r2SCAN predicts that SnGe (space group R-3m) (biaxial ε∥ = +2%, (0001) plane) has a cell volume per atom of 30 A^3/atom.
PBEsol predicts that NbTi2HfSi8 (space group Amm2) (biaxial ε∥ = +1.5%, (001) plane) has a cell volume per atom of 15 A^3/atom.
SevenNet-0 (machine-learned potential) gives GaInSb2 (space group C222) a cell volume per atom of 27 A^3/atom.
PBE predicts that Mg4SSeTe2 (space group P4/mmm) has a cell volume per atom of 23 A^3/atom.
LDA gives Cu2Na2SeTe (space group P4mm) a cell volume per atom of 19 A^3/atom.
rev-vdW-DF2 predicts that SnTiS2Se2 (space group P3m1) has a cell volume per atom of 23 A^3/atom.
PBE predicts that Fe5Ni (space group R-3m) (-1.6% biaxial strain in the (11-20) plane) has a cell volume per atom of 14 A^3/atom.
PBEsol predicts that NbTaSi2 (space group R-3m) has a cell volume per atom of 17 A^3/atom.
rev-vdW-DF2 gives GeBiSbTe4 (space group R3m) (biaxial ε∥ = +1%, (0001) plane) a cell volume per atom of 32 A^3/atom.
PBEsol+D3(BJ) predicts that LiHF2 (lithium bifluoride) (space group R-3m) has a cell volume per atom of 8 A^3/atom.
r2SCAN predicts that Sn2CuAg5 (space group Pm) (uniaxial strain ε = +1% along [010]) has a cell volume per atom of 18 A^3/atom.
PBEsol predicts that ilmenite-type sodium bismuthate has a cell volume per atom of 15 A^3/atom. When it is measured, the volume is 14.30 Å³/atom (diffraction).
PET-OMat-S (machine-learned potential) gives Cu2ZnSiS4 (copper zinc silicon sulfide) (space group Pmn2_1) a cell volume per atom of 18 A^3/atom. In the lab, it shows a volume of 18.26 Å³/atom (296 K, diffraction).
SevenNet-l3i5 (machine-learned potential) gives Pb2ZrNbO6 (space group P4mm) (+2.4% biaxial strain in the (001) plane) a cell volume per atom of 15 A^3/atom.
EAM (force field) predicts that CuNiCo2 (space group R3m) (biaxial ε∥ = +2.4%, (10-10) plane) has a cell volume per atom of 12 A^3/atom.
LDA predicts that Al5CuCo (space group Cm) (uniaxial strain ε = -1.2% along [010]) has a cell volume per atom of 14 A^3/atom.
PBE predicts that GeSb2P2I2 (space group R3m) has a cell volume per atom of 28 A^3/atom.
PBE predicts that Fe6ZnSn (space group P2/m) has a cell volume per atom of 13 A^3/atom.
SevenNet-0 (machine-learned potential) predicts that Sn2SSe (space group R-3m) has a cell volume per atom of 26 A^3/atom.
PBEsol gives open-framework silicon (Si24) a cell volume per atom of 22 A^3/atom. In the lab, Si (Fd-3m) shows a volume of 20.02 Å³/atom (diffraction).
MACE-MPA-0 (machine-learned potential) gives LaCa2CP (space group P4mm) (at a pressure of 2 GPa) a cell volume per atom of 24 A^3/atom.
PBE predicts that Sc5Al2N7 (space group R-3m) (+1% uniaxial strain along [0001]) has a cell volume per atom of 11 A^3/atom.
PET-OMAD-S+D3(BJ) (machine-learned potential) gives ZnBaAsF (space group P4/nmm) a cell volume per atom of 20 A^3/atom.
r2SCAN predicts that Nb2AsP (space group Pc) (uniaxial strain ε = -0.5% along [100]) has a cell volume per atom of 17 A^3/atom.